Calculated properties

Task: estimate the r²SCAN result for Be (P6_3/mmc, no. 194) (no spin).
Answer: volume per atom 7.9 Å3/atom
As measured, Be (P63/mmc) has a volume of 8.11 Å³/atom (diffraction).

Q: What does r²SCAN give for BiMg4Al3Cr4S16 (P2/m, no. 10)?
A: The largest atom-resolved magnetic moment is 2.77 μ_B, the saturation magnetisation μ_0M_s is 0.00 T and the energy change from FM to the most stable non-FM ordering is -6 meV per magnetic atom.